| Compound | Space group | Case | Functional | Remark | Volume per atom [A^3/atom] | experiment |
|---|---|---|---|---|---|---|
| Y3Ni13B2 | P6/mmm | +1% biaxial strain in the (0001) plane | PBEsol | - | 12.5 | - |
| 3R-copper aluminum oxide | - | - | PET-OMat-S (machine-learned potential) | - | 10.2 | volume = 10.04 Å³/atom (diffraction) |
| TiRuO3 | R-3 | - | SevenNet-l3i5 (machine-learned potential) | doubtful: it relaxed to a cell whose proportions differ from the given one's by over 8% | 10.5 | - |
| orthorhombic HfTi3O8 (hafnium titanium oxide) | Cmmm, No. 65 | -0.75% (010) biaxial strain | PBEsol | - | 10.7 | - |
| Sn3Ge3N8 | Pm | -0.75% biaxial strain in the (001) plane | PBEsol | - | 13.9 | - |
| cubic barium zirconate | - | starting from the P4mm structure | PBEsol | - | 14.6 | volume = 14.73 Å³/atom (diffraction) |
| orthorhombic Nb2WVO8 (niobium tungsten vanadium oxide) | Cmm2, No. 35 | - | PBEsol | not the ground state | 11.1 | - |
| rhombohedral HfZrC2 (hafnium zirconium carbide) | R-3m, No. 166 | pressure: 10 GPa | PBE | - | 12.3 | - |
| tetragonal EuPd2Ge2 (europium palladium germanide) | P4/nmm, No. 129 | pressure: 12 GPa | PBE | - | 17.7 | - |
| tetragonal YPdAlO4 (yttrium palladium aluminum oxide) | I4mm, No. 107 | - | MACE-MPA-0 (machine-learned potential) | - | 14.2 | - |
| monoclinic ScIn2AlN4 (scandium indium aluminum nitride) | C2/m, No. 12 | - | MACE-MPA-0 (machine-learned potential) | - | 11.5 | - |
| cubic VFeCoGe (vanadium iron cobalt germanide) | F-43m, No. 216 | ε_[111] = -2.25%, uniaxial | PET-OMat-S (machine-learned potential) | - | 11.8 | - |
| TiW3 | C2/m | +1% uniaxial strain along [010] | PET-OMat-S (machine-learned potential) | - | 16.2 | - |
| hexagonal PbGe (lead germanide) | P63mc, No. 186 | - | SevenNet-l3i5 (machine-learned potential) | - | 33.4 | - |
| orthorhombic Ga4P2AsSb | Amm2, No. 38 | - | GFN1-xTB (tight binding) | - | 24.3 | - |
| BC8 silicon | - | - | LDA | - | 17.7 | volume = 18.26 Å³/atom (diffraction) |
| rhombohedral YBiCr2O6 (yttrium bismuth chromium oxide) | R3, No. 146 | +1.2% (0001) biaxial strain | MACE-MPA-0 (machine-learned potential) | - | 13.0 | - |
| monoclinic WMoS2Se2 | Cm, No. 8 | - | GFN1-xTB (tight binding) | - | 18.1 | - |
| cubic BaTiO3 | Pm-3m | +1% uniaxial strain along [110] | PBEsol | - | 12.7 | unstrained BaTiO3 (Pm-3m): volume = 13.61 Å³/atom (diffraction) |
| hcp ruthenium | P63/mmc, No. 194 | -1.6% (10-10) biaxial strain | PET-OMat-S (machine-learned potential) | - | 13.5 | unstrained Ru (P63/mmc): volume = 13.57 Å³/atom (diffraction) |
| antiperovskite Cr3GaN | - | ε_[111] = +1.5%, uniaxial | PET-OMAD-S (machine-learned potential) | - | 10.8 | - |
| tetragonal Sr3Zr2O7 (strontium zirconium oxide) | I4/mmm, No. 139 | - | MACE-MPA-0+D3(BJ) (machine-learned potential) | - | 15.2 | - |
| tetragonal Ag5Cl4Br | I4/mmm, No. 139 | - | r²SCAN | - | 21.9 | - |
| monoclinic Nb5VN3 (niobium vanadium nitride) | Cm, No. 8 | -1.5% (001) biaxial strain | PET-MAD-S 1.6 (machine-learned potential) | - | 12.8 | - |